{"formula": "rhombohedral LaGaH₆", "sg": "R3̄", "xc": "r²SCANh", "calculated energy gap [eV]": 2.5}
{"formula": "monoclinic KAg₃Se₂", "sg": "C2/m", "xc": "r²SCAN+rVV10", "calculated energy gap [eV]": 0.2, "lab value": "band gap 1.0 eV (powder, UV-vis spectroscopy)"}
{"formula": "orthorhombic RbBaLaTi₃O₉", "sg": "Pmn2₁", "xc": "HSE06", "calculated energy gap [eV]": 3.3}
{"formula": "Na2CdGeS4", "sg": "I-4", "xc": "r²SCAN+rVV10", "calculated energy gap [eV]": 2.8}
{"formula": "orthorhombic RuP₂S₂", "sg": "Cmce", "xc": "HSE06", "calculated energy gap [eV]": 0.9}
{"formula": "LaYS3", "sg": "Pnma", "xc": "HSE06", "calculated energy gap [eV]": 3.3, "lab value": "LaYS3 (P21/m): band gap 2.0 eV (at an unstated temperature)"}
{"formula": "antifluorite potassium hexachloropalladate(IV)", "xc": "HSE06", "calculated energy gap [eV]": 2.2}
{"formula": "cubic Li₂RhPb", "sg": "F4̄3m", "xc": "r2SCAN", "calculated energy gap [eV]": 0.0}